Ni2Ta3 (space group I4/mmm) by SevenNet-0 (machine-learned potential) -> volume 15.3 Å³/atom
CdLi4N2 (space group C2/m) by r2SCAN -> volume 10.9 Å³/atom
La4Zn2In (space group R-3m) by r2SCAN+SOC -> volume 29.8 Å³/atom
MgO4S (space group I-4) by PET-OMAD-S (machine-learned potential) -> volume 17.5 Å³/atom [lab value: MgO4S (Pnma): volume 11.35 Å³/atom (293 K, diffraction)]
KNaLiNiO2 (space group I-4m2) by PBEsol -> volume 14.6 Å³/atom
Cs2NbCl4Br2 (space group I4/mmm) by PET-OMat-S (machine-learned potential) -> volume 35.4 Å³/atom
Ag2TeI6 (space group R-3) by r2SCAN+D3(BJ) -> volume 35.7 Å³/atom
InO4W (space group P2_1/c) by SevenNet-0 (machine-learned potential) -> volume 12.7 Å³/atom
Rh2Ge (space group Pnma) by r2SCAN -> volume 13.9 Å³/atom [lab value: volume 13.73 Å³/atom (diffraction)]
Cu3Al2 (space group R-3m) by PBEsol -> volume 13.0 Å³/atom
Ba2Zn (space group I4/mcm) by LDA -> volume 36.0 Å³/atom
1T-PtS2 (space group P-3m1) by rev-vdW-DF2 -> volume 18.1 Å³/atom [lab value: volume 18.26 Å³/atom (diffraction)]
AlGaPdPtZr2 (space group Amm2) by r2SCAN -> volume 17.2 Å³/atom
Mg4Zn2Cd2TeSSe6 (space group Cm) by PBEsol -> volume 25.9 Å³/atom
RhSn4 (space group I4_1/acd) by PET-OMAD-S (machine-learned potential) -> volume 22.6 Å³/atom
GeMg2O8Sn2 (space group C2) by HSE06 -> volume 11.7 Å³/atom
As2STe2 (space group C2/m) by rVV10 -> volume 26.8 Å³/atom
YPd2ZnGa2 (space group P-3m1) by r2SCAN -> volume 17.6 Å³/atom
CuIr3Zn4 (space group I4/mmm) by PBEsol -> volume 13.2 Å³/atom
MgPtZn (space group F-43m) by r2SCAN+D3(BJ)-ATM -> volume 18.2 Å³/atom
Mg5Se4Te (space group I4/m) by PBEsol -> volume 21.3 Å³/atom
EuI2 (space group Pnma) by PBEsol -> volume 39.2 Å³/atom [lab value: volume 41.82 Å³/atom (293 K, diffraction)]
MoFe3Co (space group P1) by EAM (force field) -> volume 12.3 Å³/atom
BiAlO3 (space group Pcca) by PBEsol -> volume 13.2 Å³/atom
Cs4IrO4 (space group C2/m) by PBEsol -> volume 23.8 Å³/atom
Hg3Te4Zn (space group P-43m) by Stillinger-Weber (force field) -> volume 32.3 Å³/atom
Co3Ga4Ir (space group Pmmm) by PBEsol -> volume 12.1 Å³/atom
BaCu2P4 (space group I4/mmm) by SOGGA -> volume 18.3 Å³/atom
Ag3La2GaO6 (space group C2/m) by SevenNet-0 (machine-learned potential) -> volume 17.1 Å³/atom
Se3TeZr2 (space group Cc) by rVV10 -> volume 28.4 Å³/atom
Ca2LiNTe (space group C2/m) by HSE06 -> volume 20.3 Å³/atom
CuNb6Ni (space group I4/mmm) by PBEsol -> volume 15.9 Å³/atom